Simulation summary

Q: What does HSE give for a neutral P vacancy in ScPt5P [P4/mmm] (28-atom cell)?
A: The mean density of states in a window of roughly ±0.4 eV centred on EF is 0.344 states/eV per atom.

Task: estimate the r²SCAN result for the (110) surface of Co2AlSi [P4/mmm] (3.8 Å film) (remark: doubtful).
Answer: surface energy σ 1.92 J/m²

Q: What does AM05 give for a (11-20) slab of hexagonal Ca5Mg [P-6m2] (5.7 Å slab)?
A: The WF is 1.51 eV.

Q: What does DFT-LDA give for a (100) slab of tetragonal CaFeIrP2 [I-4m2] (7.8 Å slab)?
A: The calculated VBM–CBM gap is 0.00 eV.

Task: estimate the HSE result for LaYNi2O5 [Pm].
Answer: bulk modulus B0 151 GPa

Task: estimate the HSE result for monoclinic C6Ca3Mg [Pm] (remark: doubtful: the cell and its end members may not have kept one structure).
Answer: ΔE_mix vs. Pnnm Mg2C3 and Pnnm Ca2C3 18.8 meV per atom

Q: What does GGA-PBEsol give for AlB2-type hafnium diboride [P6/mmm]?
A: The V/N is 9.7 Å3/atom.
As measured, it has a volume of 9.90 Å³/atom (diffraction).

Task: estimate the GGA-PBEsol result for a (100) slab of tetragonal CoFeSn4 [I422] (9.5 Å slab).
Answer: magnetic moment 0.30 μ_B/atom

Q: What does r²SCAN give for a titanium dopant on an aluminum site (site 1 of 2) in D022 tantalum trialuminide (Ti doping level: 6.67%)?
A: The mean density of states in a window of roughly ±0.4 eV centred on EF is 0.246 states/eV per atom.

Q: What does GGA-PBEsol give for monoclinic GaLa2Pd6 [C2/m]?
A: The V/N is 18.5 Å3/atom.

Q: What does r²SCAN give for Sc7TaPt2Pd4Zn2 [Cm] (close pair)?
A: The mean density of states in a window of roughly ±0.4 eV centred on EF is 0.704 states/eV per atom.

Task: estimate the DFT-LDA result for Ba2Ti2PN3 [Imma] (remark: doubtful: it includes the strain energy of another functional's geometry).
Answer: ΔE_mix vs. P4/nmm BaTiN2 and P4/nmm BaTiP2 103.4 meV per atom